Measurements on MgO (Fm-3m) find a volume of 9.34 Å³/atom (296 K, diffraction). According to TPSS, h-BN-type MgO has a volume of 11.2 Å³/atom.